formula; space group; system; theory; remark; result; observed
Bi₂In₂Se₅; No. 164; -; r2SCAN+rVV10; -; bulk modulus 40 GPa; -
Sr₈Ca₁₅MgSb₁₆; No. 8; -; HSEsol; -; energy of formation -1.16 eV per atom; -
Ba3In2Sn3; Cmcm; -; r2SCAN+rVV10; -; net moment 0.00 μB per atom; -
Mg₃AuAl₄(HPO₄)₄(PO₄)₄·8H₂O; No. 1; -; DFT (r2SCAN); -; "density 2.75 g/cm³; energy above competing phases 31 meV/atom; cohesive energy 4.78 eV/atom"; -
PbZrO4; I41/a; -; derived from HSE06, and from the study of self-trapping (r2SCAN, with the carrier's self-interaction removed), with any spin-orbit correction; -; computed band gap, with any spin-orbit shift, less the depth of the self-trapped hole's level 1.92 eV; -
rocksalt titanium carbide; No. 225; -; DFT-LDA; -; computed band gap 0.00 eV; -
Y₅AuTe₄; No. 2; -; DFT (r2SCAN); -; bulk modulus 56 GPa; -
InAlBi₂; No. 122; -; DFT (PBEsol); -; bulk modulus 39 GPa; -
Ca₃Pd₄As₄; No. 71; (001) slab; DFT (r2SCAN); -; surface energy 0.83 J/m²; -
Pd₃Au₅; No. 115; -; RPBE; on (112); "potential of zero charge in RPBE 0.42 V; double layer's capacitance in RPBE 14.8 μF/cm²"; -
Bi₂WO₄(TeO₃)₂; No. 15; neutral Te monovacancy (VTe), Te-rich limit; r2SCAN+rVV10; -; defect formation energy 6.11 eV; -
Mg₄(CN₂)N₂; No. 62; -; DFT (r2SCAN); -; "electrons' distance to the next band at their edge 0.85 eV; holes' least distance to the next band, among the states near their edge 0.00 eV; hole mass in the lightest direction 0.37 mₑ; hole mass in the heaviest direction 23.46 mₑ; distance from the holes' edge to the other spin's 0.00 eV; holes' distance to the next band at their edge 0.07 eV"; -
MgTeO₄; No. 14; -; DFT (r2SCAN); no self-trapped carrier was found; electron self-trapping energy 0.00 eV; -
VIn₃Al₈Sb₁₂; No. 1; (231) slab; r2SCAN+rVV10; -; surface energy 0.72 J/m²; -
Pd₆CuSn₂; No. 136; -; DFT (r2SCAN); -; "shear modulus 41 GPa; Young's modulus 113 GPa"; -
Ho₂RuIr₃; No. 194; -; DFT (r2SCAN); 4f moments left out; net moment 0.00 μB per atom; -
monoclinic LaCu₆; -; -; RPBE; -; adsorption energy of H by RPBE -0.389 eV; -
Mg₂HgSe₃; No. 9; -; r2SCAN+rVV10; -; "shear modulus 15 GPa; Young's modulus 42 GPa"; -
Hf3InC2; P63/mmc; -; DFT (r2SCAN); -; "density 11.74 g/cm³; cohesive energy 7.05 eV/atom; states at Fermi level 0.232 per eV per atom"; -
Pd₆Ag₅Ga; No. 71; (100) slab; DFT (r2SCAN); -; surface energy 1.23 J/m²; -
UFeZn₂; No. 11; (120) slab; DFT (r2SCAN); -; surface energy 1.34 J/m²; -
Hf₂V₂C₃; No. 166; -; DFT (r2SCAN); -; "shear modulus 107 GPa; Young's modulus 277 GPa"; -
BaCaO₂; No. 166; -; hybrid DFT (HSE06); -; computed least direct gap 3.99 eV; -
Pr₃BiO₄Br₄; No. 25; -; DFT (r2SCAN); -; energy of formation -2.69 eV per atom; -
Y₂Rh₂Si; No. 71; (100) slab; DFT (r2SCAN); -; adsorption energy of whole CH4 in r2SCAN -0.11 eV; -
Ti₁₁OsB₂₄; No. 166; -; DFT (r2SCAN); -; volume 8.5 Å³ per atom; -
Li₄CrO₅; No. 2; -; r2SCAN+rVV10; -; "shear modulus 64 GPa; Young's modulus 151 GPa"; -
CaMg₁₅B₁₄₄N₁₆; No. 160; -; DFT (r2SCAN); -; net moment 0.00 μB per atom; -
potassium orthostannate; No. 2; -; DFT (r2SCAN); -; volume 20.0 Å³ per atom; volume = 19.83 Å³/atom (diffraction)
Cs₂AsTe₃; No. 14; -; r2SCAN+rVV10; -; bulk modulus 15 GPa; -
ScPt₁₂B₆; No. 36; -; DFT (r2SCAN); -; volume 13.6 Å³ per atom; -
Al₂GeSe; No. 122; -; DFT (r2SCAN); -; "density 3.61 g/cm³; energy above competing phases 13 meV/atom; cohesive energy 3.84 eV/atom"; -